DFT results

## Sr(OH)F·H2O (Cm)
r2SCAN+rVV10 results
calculated direct band gap: 5.28 eV

## F4 K1 U1 (Pnma)
r2SCAN meta-GGA results
remark: the magnetic order is undecided
maximum on-site magnetic moment: 2.48 μB
saturation magnetization: 0.00 T
energy by which FM order is favored over the best competing order: -1 meV per magnetic atom

## half-Heusler ScAuSn (F-43m)
r2SCAN meta-GGA results
volume: 22 Å3/atom
observed: volume 22.04 Å³/atom (diffraction)

## Ba2 Mg17 (R-3m)
DFT (PBE) results
formation energy from the elements: -0.1 eV/atom

## Br2 Cl6 Hf1 Th1 (C2)
HSE06 hybrid DFT results
calculated direct band gap: 3.12 eV

## Cr1 F6 Li1 Ni1 (R3)
r2SCAN meta-GGA results
crystal density: 3.89 g/cm³
cohesion energy: 4.49 eV/atom

## Br1 Cl1 Zr1 (Pnma)
r2SCAN+rVV10 results
volume: 24 Å3/atom

## Mn2 Na3 O12 Sb3 (P2)
r2SCAN+U results
crystal density: 4.49 g/cm³
energy above the convex hull of competing phases: 103 meV per atom